Computed values

Y2ScInN4 (space group Cmmm), at 2.5 GPa by DFT-HSE06 => calculated minimum direct band gap 1.913 eV
CuSnF6 (space group P-1), -1.5% [010] uniaxial strain by DFT-HSE06 => V/N 14.2 Å3/atom; vs experimental value: unstrained CuSnF6 (P-1): volume = 13.44 Å³/atom (diffraction)
TiGeO4 (space group C222_1) by MGGAC => calculated band gap 4.95 eV
AuAgCu2 (space group P4/mmm) by EAM (force field) => Hill-averaged shear modulus G_H 28.10 GPa, isotropic Young's modulus in the Voigt–Reuss–Hill (VRH) scheme 78.47 GPa, elastic stiffness c11 174.6 GPa, elastic stiffness c12 101.2 GPa, elastic stiffness c13 123.4 GPa, elastic stiffness c33 122.1 GPa
Ca2LaTaO6 (space group R-3), in the Sr2LaTaO6 lattice by DFT-PBEsol => lowest zone-centre optic mode frequency (negative when imaginary) 117.3 cm⁻¹, average electronic part of the relative permittivity 4.405, n_avg (long-wavelength limit, mean over directions) 2.099, signed birefringence (n_ε − n_ω) -0.004
GeC (space group P-6m2) by DFT-HSE06 => calculated band gap 1.25 eV
SrRu2O6 (space group P-31m) by DFT-PBEsol => lowest zone-centre optic mode frequency (negative when imaginary) 105.9 cm⁻¹
Sc6InN7 (space group R-3) by DFT-PBEsol => electron effective mass 0.36 m0
ScAlB4 (space group P6/mmm), 2:2 superlattice by DFT-PBEsol => formation energy -0.49 eV/atom
HfTi2N2 (space group C2/m) by DFT-PBEsol => calculated band gap 0.00 eV
GaAl2BN4 (space group I-4) by PBE0 => calculated minimum direct band gap 5.074 eV
Ti2NbGe2Si4 (space group C222) by DFT-r2SCAN => V/N 14.8 Å3/atom
MgBeSn2P2As2 (space group P1), +2% biaxial strain parallel to (001) by DFT-HSE06 => lattice constant a 5.812 Å, b 5.818 Å, length of lattice vector c 6.968 Å, density 4.190 g/cm^3, average nearest-neighbor distance 2.367 Å, minimum first-shell coordination distance d_min of Be 2.218 Å
K2LiF3 (space group C2/c) by PBEsol+D3(BJ) => electron effective mass 0.59 m0
InAl3P2Sb2 (space group Cm), +1% biaxial strain parallel to (001) by SevenNet-0 (machine-learned potential) (remark: without LO-TO splitting) => highest Γ-point phonon frequency 383 cm⁻¹
In5Ga (space group C2/m) by BEEF-vdW (remark: doubtful: it includes the strain energy of another functional's geometry) => formation energy 0.06 eV/atom
Sr2SCl2 (space group P-3m1), in the Ca2SCl2 lattice by rVV10 => lowest zone-centre optic mode frequency (negative when imaginary) 89.95 cm⁻¹
ZnSe (space group Fm-3m), +1% biaxial strain in the (001) plane by DFT-PBEsol => DOS near E_F (about ±0.2 eV) 0.354 states/eV per atom, ⟨v_F⟩ 4.833 10⁵ m/s, energy relative to the unstrained structure 1.636 meV atom⁻¹, direction-averaged in-plane stress σ_ip (positive for tension) 1.415 GPa
BaRhAsO6 (space group P312), in the BaRhSbO6 lattice by DFT-HSE06 (remark: without LO-TO splitting) => highest Γ-point phonon frequency 693 cm⁻¹
ZnAg3 (space group Pm-3m) by rSCAN => V/N 16.5 Å3/atom
RbLaO2 (space group P6_3/mmc) by MACE-MPA-0 (machine-learned potential) (remark: without LO-TO splitting) => highest Γ-point phonon frequency 464 cm⁻¹
LiAlS2 (space group P-4m2) by DFT-PBEsol => V/N 19.5 Å3/atom
Zr6CN5 (space group P4/mmm) by DFT-r2SCAN => lattice constant a 3.256 Å, length of lattice vector c 13.84 Å, density 7.122 g/cm^3, average nearest-neighbor distance 2.288 Å
CaRh3GaGe (space group P-6m2) by DFT-HSE06 => bulk elastic modulus 145 GPa
Pb2HfTiO6 (space group Imm2) by DFT-HSE06 => electron effective mass 0.39 m0
Ti3MnFe2 (space group P4/mmm), at 8 GPa by r²SCAN+SOC => DOS near E_F (about ±0.2 eV) 0.425 states/eV per atom, largest on-site spin moment 1.092 Bohr magnetons, largest single-atom μ_orb (magnitude) 0.012 Bohr magnetons
ScRh2Si2 (space group I4/mmm) by SCAN => formation energy -1.15 eV/atom
InGa5Bi6 (space group P3m1), at 4 GPa by DFT-r2SCAN => lattice constant a 4.430 Å, length of lattice vector c 21.59 Å, density 7.771 g/cm^3, average nearest-neighbor distance 2.691 Å, minimum first-shell coordination distance d_min of Bi 2.672 Å, maximum distance from Bi to its first-shell neighbors 2.833 Å
LaTi2Ir3 (space group P4/mmm) by DFT-HSE06 => elastic stiffness c44 83.29 GPa, Poisson's ratio (Hill) 0.280, longitudinal sound velocity v_l (polycrystalline) 4.869 km s⁻¹, transverse elastic wave velocity in the polycrystal 2.692 km s⁻¹, θ_D^el 347.1 K
MgZrN2 (space group I4_1/amd), -1% biaxial strain parallel to (001) by PET-MAD-S 1.6 (machine-learned potential) => energy relative to the unstrained structure 3.247 meV atom⁻¹, direction-averaged in-plane stress σ_ip (positive for tension) -4.629 GPa
AgHfPO5 (space group C2/c) by DFT-HSE06 => calculated minimum direct band gap 4.688 eV
Sr2PbSnO6 (space group P2_1/c) by MS1 => electron effective mass 0.48 m0